Computed values

LaMgPtAu [R3m] by r2SCAN meta-GGA -> computed bandgap 0.00 eV
vacancy-ordered double perovskite Rb2PtI6 by HSE06 hybrid DFT -> computed bandgap 1.02 eV; vs experiment: band gap = 1.33 eV (powder)
Li2Sc2PdPtAl2 [P-4m2] by r2SCAN meta-GGA -> computed bandgap 0.00 eV
Ba2CdAsP [Cmc21] by HSE06 hybrid DFT -> computed bandgap 1.15 eV
NaFeCl3 [P21/m] by HSE06 hybrid DFT -> computed bandgap 3.75 eV
Ba4Fe3MoO12 [P4/mmm] by HSE06 hybrid DFT -> computed bandgap 1.04 eV
KNaTaCl6 [P-31c] by HSE06 hybrid DFT -> computed bandgap 1.39 eV
HoAu3 [Pmmn] by HSE06 hybrid DFT (remark: 4f levels left out) -> computed bandgap 0.00 eV
TiFePd14 [P4/mmm] by r2SCAN meta-GGA -> computed bandgap 0.00 eV
In4SnS8 [R3m] by HSE06 hybrid DFT -> computed bandgap 1.25 eV; vs experiment: In4SnS8 (Fd-3m): band gap = 2.0 eV (approximate)
Mn9Au31 [P4/m] by r2SCAN meta-GGA -> computed bandgap 0.00 eV
Y3Ag3TiS8 [R-3m] by HSE06 hybrid DFT -> computed bandgap 1.71 eV
ordered K0.5Na0.5F [R-3m] by HSE06 hybrid DFT -> computed bandgap 8.32 eV
Ba3LuRuIrO9 [P63mc] by HSE06 hybrid DFT -> computed bandgap 1.32 eV
NaMnRhSe3 [Cmcm] by r2SCAN meta-GGA -> computed bandgap 0.00 eV
LiMnP2S6 [C2] by r²SCAN+rVV10 -> computed bandgap 0.21 eV
EuBiO2(NO3) [Cm] by HSE06 hybrid DFT -> computed bandgap 0.40 eV
demicheleite-(I) (BiSI) by HSE06 hybrid DFT -> computed bandgap 2.48 eV; vs experiment: band gap = 1.51 eV (powder, diffuse reflectance)
LaYP2 [R-3m] by HSE06 hybrid DFT -> computed bandgap 0.00 eV
Ti3Ta3Pt2 [Pmm2] by r2SCAN meta-GGA -> computed bandgap 0.00 eV
ordered Hf0.5Ti0.5O2 [P2/c] by GW (G₀W₀@r²SCAN) -> computed bandgap 5.11 eV; vs experiment: Hf0.5Ti0.5O2 (orthorhombic, Pbcn): optical gap = 3.42 eV (nanostructure, nanocrystalline sputtered film, allowed indirect transition, optical transmission)
ThPuO4 [R-3m] by HSE06 hybrid DFT -> computed bandgap 2.97 eV
Na2TiF6 [P321] by HSE06 hybrid DFT -> computed bandgap 7.22 eV
TlAuPaTe3 [P21/m] by HSE06 hybrid DFT -> computed bandgap 1.06 eV
Y2Sc2BCl5 [C2/m] by HSE06 hybrid DFT -> computed bandgap 0.00 eV
CePdAs [P63/mmc] by HSE06 hybrid DFT -> computed bandgap 0.00 eV
ordered Mg0.5Hg0.5Se [P3m1] by r²SCAN+rVV10 -> computed bandgap 0.73 eV
Cu3InCr8S16 [R3m] by r2SCAN meta-GGA -> computed bandgap 0.00 eV
K3Ac2ScS6 [C2/m] by HSE06 hybrid DFT -> computed bandgap 3.43 eV
VTe3 [P21/m] by r²SCAN+rVV10 -> computed bandgap 0.00 eV
KFeCl3 [C2/m] by HSE06 hybrid DFT -> computed bandgap 3.84 eV
Y3PdO6 [R-3] by HSE06 hybrid DFT -> computed bandgap 2.45 eV